* KI, slab model of the (001) surface, film thickness ~10 Å: PBE+D3 valence band maximum below the vacuum level 5.77 eV
* WMoS4 [No. 187], neutral Li interstitial, supercell size: 24 atoms: optB86b-vdW calculated widest DOS gap near the Fermi level EF 0.758 eV, calculated energy of the lowest unoccupied state relative to the highest occupied state 0.000 eV; vs experiment: undoped WMoS4 (alloy, P63/mmc): band gap = 1.4 eV (photoluminescence at ambient conditions)
* anti-Ruddlesden-Popper Ca4P2O(100), 8.9 Å thick film: hybrid DFT (HSE06) calculated energy gap 1.33 eV
* orthorhombic NiGe(010) [No. 62], 3.4 Å thick film: DFT-PBEsol workfunction 4.88 eV
* Cs4IrPtF12 [No. 164], neutral missing Cs atom (site 2 of 2), vs. pure elements, 36 atoms/cell: DFT-PBE defect formation energy 4.39 eV
* NaBiSeTe [No. 160]: DFT-PBE atomic volume 30.5 A^3/atom
* CdZnSn2Sb4 [No. 82], Nb-for-Sn substitution (site 2 of 2), 1/8 substitution: DFT-PBE unit-cell edge length a 6.508 Å, c-axis lattice parameter 12.90 Å, average bond length at the dopant site (4 nearest neighbors) 2.723 Å, per-atom volume change ΔV/V0 -0.823 %
* galena (PbS) [No. 225], neutral missing S atom, 54-atom supercell, S-rich conditions: revTPSS (remark: doubtful: it includes the strain energy of another functional's geometry) defect formation energy 2.15 eV
* TiSi [No. 65]: r²SCAN+rVV10 average DOS within approximately ±0.2 eV of the Fermi level 0.524 states/eV per atom, Fermi velocity averaged over the Fermi surface 4.874 10⁵ m/s
* LiY3S3TeSe [No. 174]: DFT-PBEsol hole effective mass (harmonic mean over directions) 0.769 mₑ, max. Γ phonon freq. (computed cell) 460.0 cm-1, LiY3S3Se2–LiY3S3Te2 mixing energy (P-62m endmembers as reference) -2.903 meV/atom
* InAlSb2 [No. 115], Te-for-Sb substitution, 1/16 substitution: DFT-PBEsol ΔE_sub 0.32 eV
* PdNiInSb(100) [No. 31], 5.5 Å thick film: optB88-vdW (remark: doubtful: it includes the strain energy of another functional's geometry) specific surface energy 1.20 J/m2